DFT (r2SCAN) predicts that Zr$_{2}$Ni$_{2}$Sn (space group #127) has an atomic volume of 17.1 Å³/atom. In the lab, Zr2Ni2Sn (P4/mbm) shows a volume of 17.05 Å³/atom (diffraction).
r2SCAN+rVV10 predicts that CaO (space group #194) has a mass density of 3.41 g/cm3, an energy relative to competing phases of 48 meV atom⁻¹ and an E$_{coh}$ of 5.76 eV atom⁻¹. When CaO (Fm-3m) is measured, the density is 3.32 g/cm³ (293 K, approximate) and the cohesive energy is 258 kcal/mol (298 K).
PBEsol, fully quasi-harmonic predicts that YAlSi (space group #187) has an average linear CTE at 300 K from full quasi-harmonic PBEsol calculations of 11.9 ×10⁻⁶ K⁻¹.
DFT (r2SCAN) predicts that Ba$_{2}$PdH$_{6}$ (space group #139) has an atomic volume of 14.8 Å³/atom.
r2SCAN+rVV10 predicts that Ca$_{5}$Hf$_{2}$Ta$_{2}$N$_{8}$ (space group #164) has an integrated solar absorptance A$_{sol}$ of an optically flat surface of 60 %, a plasmonic quality factor −ε$_{1}$/ε$_{2}$ at 633 nm of 0.00, a reflectance at 633 nm of 15 %, a visible light transmittance of a film 10 nm thick of 73 %, a ΔR between polarizations at 633 nm of 7 points and a ratio of the second-largest to the largest principal plasma energy of 1.
r2SCAN+rVV10 predicts that Sb$_{2}$SiO$_{5}$ (space group #15) has a static dielectric constant κ of 17.0.
DFT (r2SCAN) gives CsCl-type ScAu a formation energy from the elements of -0.86 eV atom⁻¹. When it is measured, the formation enthalpy is -152 kJ/mol.
r2SCAN+rVV10 gives TlLaP$_{2}$Se$_{6}$ (space group #14) a magnetization M of 0.00 μ_B/atom.
r2SCAN, of the electrons alone, at long wavelengths gives LaInTe$_{2}$ (space group #166) a birefringence magnitude of 0.123 and a refractive index n of 3.135.
r2SCAN+rVV10 gives TaB$_{2}$PO$_{8}$ (space group #146) a static dielectric constant κ of 4.4.
hybrid DFT (HSE06) gives ZrCuSiAs-type LaZnAsO a computed E$_{g}$ of 1.35 eV. When LaZnAsO (P4/nmm) is measured, the band gap is 1.5 eV (tetragonal ZrCuSiAs-type, quoted from earlier work).
DFT (r2SCAN) predicts that IrPtP (space group #216) has an integrated solar absorptance A$_{sol}$ of an optically flat surface of 43 %, a plasmonic quality factor −ε$_{1}$/ε$_{2}$ at 450 nm of 0.30, a reflectance at 450 nm of 54 % and a ΔR between polarizations at 450 nm of 0 points.
r2SCAN+rVV10, averaged at 300 K predicts that HgCdGeSe4 (space group I-4) has an average hole effective mass of 0.69 mₑ.
DFT (r2SCAN) gives Ca(ClO$_{2}$)$_{2}$ (space group #5) an atomic volume of 17.2 Å³/atom. In experiments on Ca(ClO2)2 (Ccce), the volume is 14.84 Å³/atom (293 K, diffraction).
hybrid DFT (HSE06) gives SrAsH (space group R3m) a computed E$_{g}$ of 1.33 eV.
r2SCAN+rVV10 predicts that Y$_{2}$CF$_{2}$ (space group #164) has a magnetization M of 0.00 μ_B/atom.
linear response in r2SCAN predicts that MgTiRhIr (space group #216) has an electron-phonon coupling constant λ (r2SCAN) of 0.03.
DFT (PBEsol) predicts that Ta$_{3}$AsSe$_{3}$ (space group #176) has a magnetization M of 0.00 μ_B/atom.
DFT (r2SCAN) predicts that BaB$_{5}$C (space group #99) has an electrical resistivity of a square nanowire 8 nm wide at 300 K (r2SCAN) of 29.5 μΩ cm.
DFT (r2SCAN) predicts that wolframite-type ScNbO$_{4}$ has a formation energy from the elements of -3.37 eV atom⁻¹.
DFT (r2SCAN) predicts that orthorhombic TlF (space group #57) has an ε$_{∞}$ (r2SCAN) of 4.09.
r2SCAN, for the best-conducting or the mean polarisation predicts that La2CdH2 (space group I4/mmm) (wavelength: 633, thickness: 10) has a lowest plasmon energy (best-conducting or mean polarization) of 1.01 eV.
DFT (r2SCAN) predicts that BaP$_{2}$O$_{5}$F$_{2}$ (space group #5) has a computed E$_{g}$ of 6.15 eV.
r2SCAN+rVV10 predicts that Ba2Hg3 (space group Immm) has a magnetization M of 0.00 μ_B/atom.